Computed values

InAl3O6 [R3] / PBE0 / calculated widest band gap in the vicinity of the Fermi level 5.971 eV / calculated highest occupied to lowest unoccupied eigenvalue gap 5.971 eV
Pt12Ti4Si15Ge [Cm, No. 8] / AM05 / electronic density of states near the Fermi level (within about 0.4 eV) 0.499 states/eV per atom
rock-salt strontium sulphide(001) surface, slab thickness = 11.8 Å / PBEsol / calculated VBM–CBM gap 2.29 eV; vs experimental value: bulk SrS (Fm-3m): band gap = 4.32 eV (an indirect gap, at an unstated temperature)
Ga3P2As(100) surface [I-4m2, No. 119], slab thickness = 7.8 Å / PBEsol / calculated minimum direct band gap 1.460 eV
AlInSbAs(11-20) surface [P3m1, No. 156], slab thickness = 6.6 Å / PBE / calculated VBM–CBM gap 0.77 eV
LaIrP [I41md], (110) surface, 4.4 Å film / r2SCAN / electronic density of states near the Fermi level (within about 0.2 eV) 0.567 states/eV per atom
Al5Cu4Fe(010) surface [C2/m, No. 12], slab thickness = 6.0 Å / PBEsol / surface energy σ 1.65 J m-2
NbVS4(010) surface [Cmmm, No. 65], slab thickness = 4.1 Å / PBEsol / electronic density of states near the Fermi level (within about 0.2 eV) 1.252 states/eV per atom